Calculated properties

According to SevenNet-0 (machine-learned potential), Li₂CaPH (Cmcm, No. 63) has a bulk modulus of 48 GPa. At the r²SCAN level, LaYO₃ (P6̄m2, No. 187) (+1.6% biaxial strain in the (0001) plane) shows an electron effective mass of 0.56 electron masses. According to MACE-MPA-0 (machine-learned potential), Ca₂Ni₂O₅ (P4/mmm, No. 123) has a shear modulus (Hill average) of 33.23 GPa, a Young's modulus (Hill average) of 90.86 GPa, an elastic constant C11 of 161.9 GPa, an elastic constant C12 of 150.8 GPa, an elastic constant C13 of 69.23 GPa and an elastic constant C33 of 149.6 GPa. At the BEEF-vdW level, Au2CuIn4 (R-3m) shows a computed band gap of 0.00 eV. At the PET-OMAD-S (machine-learned potential) level, Cd4Sn3S7 (Imm2) shows a lowest optical phonon at the zone centre (negative if imaginary) of 34.48 cm⁻¹. At the LDA level, C8H12 (C2/c) (at 6 GPa) shows a hole mass (harmonic mean over directions) of 4.427 m_e. At the r²SCAN level, GaAl₄PAs₄ (R3m, No. 160) shows a hole mass (harmonic mean over directions) of 0.260 m_e. At the HSE06 level, Ti₂BAs (Cmcm, No. 63) shows a density of states within about 0.2 eV of the Fermi level of 0.330 states/eV per atom. At the PBEsol level, Ti₂ReSe₂Te₄ (P3m1, No. 156) (remark: doubtful: it includes the strain energy of another functional's geometry) shows a formation energy of -0.50 eV per atom. At the r²SCAN level, In₃GaN₄ (P3m1, No. 156) shows a lattice constant a of 3.459 Å, a lattice constant c of 11.26 Å, a density of 6.691 g/cm³ and a mean distance to the nearest neighbour of 2.077 Å. According to LDA, Pt₅SSe₈Te (P3m1, No. 156) (remark: doubtful: it includes the strain energy of another functional's geometry) has a formation energy of -0.39 eV per atom. According to r2SCAN+rVV10, Nb2CoCu (I4/mmm) (+3% uniaxial strain along [110]) has a density of states within about 0.2 eV of the Fermi level of 0.925 states/eV per atom, an energy relative to the unstrained cell of 9.116 meV/atom and a uniaxial stress, positive in tension of 6.301 GPa. According to r²SCAN, CdFeC₂O₆ (R3̄, No. 148) (spins alternating (10-11) planes) has a magnetic moment of 0.00 μB per atom. According to mBEEF, Sn₄S₃Te (Amm2, No. 38) has a volume of 27.4 Å³ per atom. According to LDA, O (I4/mmm) (at 4 GPa) has a volume of 8.9 Å³ per atom. At the r²SCAN level, HfZr₅Se₆ (P6̄2m, No. 189) shows a formation energy of -1.16 eV per atom. At the LDA level, FeBi₂ (I4/mcm, No. 140) (spins up-up-down-down) (remark: doubtful) shows an energy relative to the parallel start of 110.5 meV per Fe atom. At the BEEF-vdW level, HfZr₂Ni₄Ge₄ (Immm, No. 71) (remark: doubtful: it includes the strain energy of another functional's geometry) shows a formation energy of -0.66 eV per atom. At the PBEsol level, Ti4Mn3Ru (Pmmm) shows a longest distance from Ru to its first shell of neighbours of 2.615 Å. At the r2SCAN+D3(BJ) level, Na2UO4 (Cmmm) shows a volume of 15.7 Å³ per atom. Measurements on Na2UO4 (Pccn) find a volume of 14.49 Å³/atom (diffraction). According to PBEsol+D3(BJ), InB₃AsSb₃ (Amm2, No. 38) (remark: doubtful: the gap is so narrow that the bands may be crossed or inverted) has a computed band gap of 0.02 eV. According to HSE06, ZnN₆ (C2, No. 5) (at 2 GPa) has a computed band gap of 4.52 eV. According to PBEsol, OsSe₄ (C2/m, No. 12) has a density of states within about 0.2 eV of the Fermi level of 0.342 states/eV per atom. According to PBEsol+DMFT, Sr₂CoAl₂O₆ (C2/m, No. 12) has a largest lasting moment of a d shell in the paramagnet of 2.877 μB and a largest instantaneous moment of a d shell of 2.900 μB. At the PET-OMat-S (machine-learned potential) level, AlGaSSe₂ (P1, No. 1) shows a volume of 28.5 Å³ per atom. According to HSE06, VAu₄ (C2/m, No. 12) has a computed band gap of 0.00 eV. According to r²SCAN, In4AlN5 (Cm) (-0.5% biaxial strain in the (001) plane) has an energy relative to the unstrained cell of 0.548 meV/atom and a mean in-plane stress, positive in tension of -1.072 GPa. According to r²SCAN, Na₅CuO₂Te (P4/mmm, No. 123) (+1.2% shear strain between [100] and [001]) has an energy relative to the unstrained cell of 0.118 meV/atom and a shear stress of 0.138 GPa. According to PBEsol, Na₂CdCl₄ (C2/m, No. 12) has a volume of 23.4 Å³ per atom. At the r²SCAN level, Ta₄RhCu₃Al₄ (Amm2, No. 38) (at 10 GPa) shows a lattice constant a of 7.949 Å, a lattice constant b of 4.961 Å, a lattice constant c of 8.463 Å, a density of 11.20 g/cm³, a mean distance to the nearest neighbour of 2.535 Å and a mean distance from the Rh site to its 12 nearest neighbours of 2.655 Å. According to PBEsol, zinc-blende BeS has a hole mass (harmonic mean over directions) of 0.451 m_e. At the PBEsol level, Cu₄NpO₅ (I4/m, No. 87) (remark: without LO-TO splitting) shows a highest zone-center phonon of 472 cm⁻¹.